DFT results

Crystal & Space group & Case & Method & Remark & Result & measured \\
\hline
CrSe$_4$Ta & P$\bar{6}$m2, #187 & neutral missing tantalum atom, 24-atom supercell, elemental reference states & DFT (PBEsol) & doubtful: it includes the strain energy of another functional's geometry & formation energy 3.82 eV & - \\
Al$_2$GeO$_7$Si & Cm, #8 & (010) surface, 7.8 Å thick film & HSE06@PBE & - & theoretical smallest direct gap 4.818 eV & - \\
Ge$_4$NbSi$_2$Ta$_2$ & - & thin (001)-oriented layer, ca. 13 Å thick, in the ordered crystal's own setting, outermost Ge sites occupied by V & DFT (r2SCAN) & - & net magnetic moment 0.48 μB/atom & - \\
C11b CuHf$_2$ & - & (110) surface, 11.0 Å thick film & DFT-LDA & - & work function 4.19 eV & - \\
ordered Zr$_{0.5}$Ti$_{0.5}$N & P2/m, #10 & oxygen substitutional on nitrogen (next to 2 Ti and 4 Zr), sublattice concentration 1/16 & DFT (r2SCAN) & - & density of states within about 0.4 eV of the Fermi level 0.361 states/eV per atom & - \\
S$_2$SeZr & Pm, #6 & nanosheet, 1L & r2SCAN+rVV10 & doubtful & electron affinity 4.77 eV & - \\
Cu$_2$Sb$_2$Sr & P4/nmm, #129 & (100) surface, 6.8 Å thick film & DFT (r2SCAN) & - & mean distance to the nearest neighbour 2.752 Å; distance between the film's outermost nuclei 4.949 Å; shortest distance between two atoms 2.553 Å & - \\
BaPbZr2O6 & Amm2 & neutral O vacancy (3-fold site), 30-atom cell, from the pure elements & PBE+rVV10L & doubtful: it includes the strain energy of another functional's geometry & formation energy 5.09 eV & - \\
ordered ZnS$_{0.4}$Se$_{0.4}$Te$_{0.2}$ & Imm2, #44 & (010) surface, 6.0 Å thick film & DFT (PBEsol) & - & ionization energy 5.21 eV & - \\
YAl3P3N & Cm & - & DFT (PBEsol) & - & volume 19.4 Å³/atom & - \\
TaMoS4 & Pmmn & - & PBE+D3(BJ) & - & lattice constant a 3.234 Å; lattice constant b 11.94 Å; lattice constant c 5.606 Å; density 6.214 g/cm³; mean distance to the nearest neighbour 2.420 Å; mean spacing of the layers 5.972 Å & - \\
Cd$_3$Sc & - & thin (0001)-oriented layer, slab thickness of about 10 Å & HSEsol & doubtful: this k-mesh is coarse for a metal & work function 4.15 eV & - \\
C$_2$Si & P3m1, #156 & (11$\bar{2}$0) surface, 4.4 Å thick film & PW91 & - & work function 4.99 eV & - \\
clausthalite (lead(II) selenide) & - & (001) surface, 15.3 Å thick film & DFT (r2SCAN) & - & theoretical band gap 0.87 eV & bulk PbSe (NaCl type, Fm-3m): band gap 0.26 eV (at L) \\
AlAs$_4$Ga$_5$Sb$_2$ & P1, #1 & - & r2SCANh & doubtful: it includes the strain energy of another functional's geometry & energy of mixing from Al3As2Sb and Ga3As2Sb in the Imm2 structure -1.220 meV/atom & - \\
monoclinic GaInO$_3$ & C2/m, #12 & (001) surface, 5.9 Å thick film & DFT (PBE) & - & theoretical smallest direct gap 0.793 eV & bulk GaInO3 (β-Ga2O3 type, C2/m): band gap 3.3 eV (approximate) \\
cesium hexaiodoplatinate & Fm$\bar{3}$m, #225 & indium substitutional on platinum, sublattice concentration 1/4 & DFT (PBE) & doubtful & theoretical widest gap near the Fermi level 0.358 eV & undoped Cs2PtI6 (Fm-3m): band gap 1.3 eV (powder, experimental gap) \\
BiSbSe$_3$ & - & nanosheet & WC & - & theoretical band gap 0.61 eV & - \\
TiPt2S2Se4 & - & sheet & hybrid DFT (HSE06) & doubtful & electron affinity 4.68 eV & - \\
ordered ZnS$_{0.6}$Te$_{0.3}$Se$_{0.1}$ & P1, #1 & - & DFT (PBEsol) & - & hole mass (harmonic mean over directions) 0.307 m_e; energy of mixing from Zn5S3Se2 and Zn5S3Te2 in the C2 structure 3.384 meV/atom & - \\
ferroelectric lithium metatantalate & - & - & SevenNet-0 (machine-learned potential) & - & volume 10.9 Å³/atom & volume 10.56 Å³/atom (diffraction) \\
AsBaPPd$_2$ & P4/mmm, #123 & neutral missing phosphorus atom, 30-atom supercell, elemental reference states & DFT (PBEsol) & - & formation energy 1.68 eV & - \\
wolframite indium orthotantalate & P2/c, #13 & (001) surface, 7.8 Å thick film & optB88-vdW & - & electron affinity 4.06 eV & - \\
ZrMoSe4 & P-6m2 & neutral Zr-on-Mo antisite, 24-atom cell, from the pure elements & DFT (PBE) & doubtful: it includes the strain energy of another functional's geometry & formation energy -1.27 eV & - \\